First-principles data

Within r2SCAN+rVV10, Ag2HgSnTe2Se2 (Fmm2) is found to have a shortest Sn–Se distance of 2.58 angstrom, a shortest Ag–Se distance of 2.62 angstrom, a shortest Hg–Se distance of 2.74 angstrom and a shortest Ag–Te distance of 2.76 angstrom.
Ba5V3O12Cl (P63/m) was studied in r2SCAN, where its one-dimensional r.m.s. amplitude of vibration of barium atoms at 0 K equals 0.039 angstrom, its one-dimensional r.m.s. amplitude of vibration of vanadium atoms at 0 K equals 0.040 angstrom, its one-dimensional r.m.s. amplitude of vibration of oxygen atoms at 0 K equals 0.066 angstrom and its one-dimensional r.m.s. amplitude of vibration of chlorine atoms at 0 K equals 0.061 angstrom.
Within r2SCAN+rVV10, ZrSeS2 (P2_1/m) is found to have a volume of 22 Å³ per atom.
Within PBEsol+U, dicalcium ruthenate (Ca2RuO4) (Pbca) is found to have an εs of 15.
RhRuF6 (R-3) was studied in r2SCAN, where its maximum phonon wavenumber equals 607 cm⁻¹, its highest LO phonon frequency at Γ equals 607 cm⁻¹, its average phonon frequency equals 321 cm⁻¹, its ΘD from the first moment of the phonon DOS equals 616 K, its widest phononic band gap equals 10 cm⁻¹ and its vibrational zero-point energy equals 59.8 meV atom⁻¹.
Valence-band holes in Bi3AsTe3 (P2_1/m) was studied in HSE06 with spin–orbit coupling, where its maximum power factor per unit relaxation time (PF/τ) at room temperature equals 8.3 ×10¹⁰ W/(m K² s), its maximum power factor per unit relaxation time (PF/τ) at 600 K equals 21 ×10¹⁰ W/(m K² s) and its maximum power factor per unit relaxation time (PF/τ) at 900 K equals 20 ×10¹⁰ W/(m K² s).
Within r2SCAN+rVV10, TcC3O3Cl (I-43m) is found to have a one-dimensional r.m.s. amplitude of vibration of technetium atoms at 0 K of 0.042 angstrom, a one-dimensional r.m.s. amplitude of vibration of carbon atoms at 0 K of 0.066 angstrom, a one-dimensional r.m.s. amplitude of vibration of oxygen atoms at 0 K of 0.084 angstrom and a one-dimensional r.m.s. amplitude of vibration of chlorine atoms at 0 K of 0.055 angstrom.
Within HSE06 with spin–orbit coupling, valence-band holes in Ba2MgB2S6 (C2/m) is found to have a thermoelectric power (TEP) at room temperature with doping of 1e+18 per cubic centimetre of 577 μV K⁻¹, a thermoelectric power (TEP) at room temperature with doping of 1e+19 per cubic centimetre of 379 μV K⁻¹, a thermoelectric power (TEP) at room temperature with doping of 1e+20 per cubic centimetre of 184 μV K⁻¹ and a thermoelectric power (TEP) at room temperature with doping of 1e+21 per cubic centimetre of 44 μV K⁻¹.
Ba2LaCu5S6 (C2/m) was studied in r2SCAN, where its average LO phonon energy equals 27 meV.
TlLuSe2 (R-3m) (at a temperature of 300 K) was studied in r2SCAN+rVV10, where its a-axis lattice thermal conductivity of a single 100 nm grain equals 1.4 W/m·K, its intragrain lattice thermal conductivity along b for a grain size of 100 nm equals 1.4 W/m·K and its c-axis lattice thermal conductivity of a single 100 nm grain equals 0.86 W/m·K.
SrAu2Te2 (P-3m1) was studied in r2SCAN+rVV10 (remark: may be too low, without LO-TO splitting), where its maximum phonon wavenumber equals 170 cm⁻¹.
Within r2SCAN, Ca2ZnSi2O7 (P-421m) is found to have a piezoelectric stress coefficient e33 maximized over crystal orientation of 0.07 C/m2, a maximum longitudinal piezoelectric strain constant of 1.7 pC/N, a max. shear d coefficient of 5.4 pC/N, an absolute value of the hydrostatic piezoelectric charge coefficient of 0.0 pC/N, a max. longitudinal piezo voltage constant g of 18.3 mV m/N and a square of the maximum thickness-mode electromechanical coupling factor of 0.0 %.
Within r2SCAN, silicon monotelluride (SiTe) (Cm) is found to have a refractive index nb (E ∥ b) of 2.733, a refractive index for light polarized at θ = 42° from z and φ = 0° from x of 3.321 and a refractive index for light polarized at θ = 48° from z and φ = 180° from x of 3.525.
Valence-band holes in arsenic pentasulfide (As2S5) (Fdd2) was studied in HSE06 with spin–orbit coupling, where its thermoelectric power (TEP) at 600 K with doping of 1e+18 per cubic centimetre equals 711 μV K⁻¹, its thermoelectric power (TEP) at 600 K with doping of 1e+19 per cubic centimetre equals 513 μV K⁻¹, its thermoelectric power (TEP) at 600 K with doping of 1e+20 per cubic centimetre equals 316 μV K⁻¹ and its thermoelectric power (TEP) at 600 K with doping of 1e+21 per cubic centimetre equals 133 μV K⁻¹.
spinel tin nitride (Fd-3m) was studied in r2SCAN with spin–orbit coupling (remark: The undoped crystal's own electrons and holes change the coefficient by 10 μV/K or more up to 10¹⁹ per cm³ at 900 K, and the second set's often at heavier doping and lower temperature too. Those values, of which some even have their sign reversed, hang on the gap, and on giving electrons and holes the same relaxation time. r2SCAN usually makes a gap too narrow. HSE06 gives these bands a gap of 1.64 eV), where its thermoelectric power of the undoped crystal at 600 K with density-of-states scattering equals -620 μV K⁻¹ and its thermoelectric power of the undoped crystal at 900 K with density-of-states scattering equals -372 μV K⁻¹.
Within r2SCAN, Zn2GeSe4 (I-4) (remark: signs depend on the cell's orientation) is found to have a piezoelectric coefficient e14 of 0.07 C/m2, a piezoelectric coefficient e15 of 0.06 C/m2, a piezoelectric coefficient e31 of 0.02 C/m2 and a piezoelectric coefficient e36 of 0.07 C/m2.
Within r2SCAN, germanium dioxide (GeO2) (Pna2_1) (at a temperature of 300 K) is found to have a frequency at which the normalised accumulated lattice thermal conductivity reaches 50% of 58 cm⁻¹ and a frequency at which the normalised accumulated lattice thermal conductivity reaches 90% of 178 cm⁻¹.
K4MnMo4O15 (P-3) was studied in r2SCAN+U, where its one-dimensional r.m.s. amplitude of vibration of potassium atoms at 0 K equals 0.064 angstrom, its one-dimensional r.m.s. amplitude of vibration of manganese atoms at 0 K equals 0.046 angstrom, its one-dimensional r.m.s. amplitude of vibration of molybdenum atoms at 0 K equals 0.038 angstrom and its one-dimensional r.m.s. amplitude of vibration of oxygen atoms at 0 K equals 0.066 angstrom.
Within r2SCAN, La2WN4 (Fddd) is found to have a shortest W–N distance of 1.87 angstrom and a shortest La–N distance of 2.48 angstrom.
AgCu2TaSe4 (P-42m) was studied in r2SCAN+rVV10, where its maximum phonon wavenumber equals 276 cm⁻¹, its highest LO phonon frequency at Γ equals 276 cm⁻¹, its average phonon frequency equals 149 cm⁻¹, its ΘD from the first moment of the phonon DOS equals 285 K, its widest phononic band gap equals 40 cm⁻¹ and its vibrational zero-point energy equals 27.6 meV atom⁻¹.
KCu2NbS4 (Ama2) was studied in r2SCAN, where its largest electro-optic tensor element rij equals 2.35 pm/V, its maximum electro-optic figure of merit n³r equals 28.4 pm/V and its highest n³r normalized by the relative permittivity in the field direction equals 2.22 pm/V.
Within r2SCAN+rVV10, Na2In2Se3S (C2) (remark: has imaginary modes) is found to have a maximum imaginary frequency in the phonon spectrum (given as negative) of -13 cm⁻¹, a maximum phonon wavenumber of 345 cm⁻¹ and a highest LO phonon frequency at Γ of 345 cm⁻¹.
Cu2InBSe4 (I-4) was studied in r2SCAN, where its average LO phonon energy equals 26 meV.
Ga2Se3 (C2/m) was studied in r2SCAN+rVV10 and r2SCAN, where its Fröhlich coupling constant α for holes equals 1.13, its hole polaron stabilization energy equals 32 meV, its polaron mass for holes equals 0.94 m0 and its average LO phonon energy equals 28 meV.
Cs3LaY2S6 (C2/m) was studied in r2SCAN+rVV10, where its average on-site force constant of Cs equals 35 N/m, its average on-site force constant of La equals 132 N/m, its average on-site force constant of Y equals 126 N/m and its average on-site force constant of S equals 86 N/m.
K3Au3Sb2 (R-3m) was studied in r2SCAN+rVV10, where its one-dimensional r.m.s. amplitude of vibration of potassium atoms at 0 K equals 0.069 angstrom, its one-dimensional r.m.s. amplitude of vibration of gold atoms at 0 K equals 0.045 angstrom and its one-dimensional r.m.s. amplitude of vibration of antimony atoms at 0 K equals 0.042 angstrom.
Electrons in Sn4TeS3 (Pm) was studied in r2SCAN with spin–orbit coupling (remark: The undoped crystal's own electrons and holes change the coefficient by 10 μV/K or more up to 10¹⁸ per cm³ at 600 K and up to 10¹⁹ at 900 K, and the second set's often at heavier doping and lower temperature too. Those values hang on the gap, and on giving electrons and holes the same relaxation time. r2SCAN usually makes a gap too narrow. HSE06 gives these bands a gap of 0.67 eV), where its thermoelectric power (TEP) at room temperature with doping of 1e+18 per cubic centimetre equals -494 μV K⁻¹, its thermoelectric power (TEP) at room temperature with doping of 1e+19 per cubic centimetre equals -300 μV K⁻¹, its thermoelectric power (TEP) at room temperature with doping of 1e+20 per cubic centimetre equals -128 μV K⁻¹ and its thermoelectric power (TEP) at room temperature with doping of 1e+21 per cubic centimetre equals -52 μV K⁻¹.
ZnSn2Se4 (C2) was studied in r2SCAN+rVV10 and r2SCAN, where its elastic tensor component C11 equals 50.7 GPa, its elastic tensor component C12 equals 22.9 GPa, its elastic tensor component C13 equals 17.5 GPa, its elastic tensor component C22 equals 28.7 GPa, its elastic tensor component C23 equals 26.3 GPa and its elastic tensor component C33 equals 95.7 GPa.
YPdGa (Pnma) was studied in r2SCAN, where its λ equals 0.52, its Σλ_ν/λ for the three lowest phonon branches (ν = 1–3) equals 30 %, its superconducting transition temperature equals 0.99 K, its anisotropic Tc equals 1.0 K, its critical temperature Tc estimated with McMillan's equation equals 1.1 K and its Tc (Allen-Dynes) equals 1.2 K.
In the lab, CoCN2 (P63/mmc) shows a highest zone-centre phonon of 2090 cm⁻¹ (powder, infrared absorption in KBr). Within r2SCAN, cobalt carbodiimide (CoCN2) (P6_3/mmc) (remark: without LO-TO splitting) is found to have a highest phonon wavenumber at q = 0 (without LO–TO splitting) of 2178 cm⁻¹.
Electrons in the conduction band of trirutile LiNbWO6 was studied in HSE06 with spin–orbit coupling, where its maximum power factor per unit relaxation time (PF/τ) at room temperature equals 34 ×10¹⁰ W/(m K² s), its maximum power factor per unit relaxation time (PF/τ) at 600 K equals 54 ×10¹⁰ W/(m K² s) and its maximum power factor per unit relaxation time (PF/τ) at 900 K equals 61 ×10¹⁰ W/(m K² s).
Valence-band holes in lead selenite (PbSeO3) (P2_1/m) was studied in r2SCAN with spin–orbit coupling, where its maximum power factor per unit relaxation time (PF/τ) at room temperature equals 8.3 ×10¹⁰ W/(m K² s), its maximum power factor per unit relaxation time (PF/τ) at 600 K equals 20 ×10¹⁰ W/(m K² s) and its maximum power factor per unit relaxation time (PF/τ) at 900 K equals 31 ×10¹⁰ W/(m K² s).